Calculated properties

CoTi2 (space group #140) by DFT (PBEsol) → V/N 14.3 Å³/atom [experimental value: CoTi2 (Fd-3m): volume = 12.70 Å³/atom (diffraction)]
CdCsAs (space group #12) by r2SCAN meta-GGA (remark: doubtful) → static dielectric constant ε_0 12.5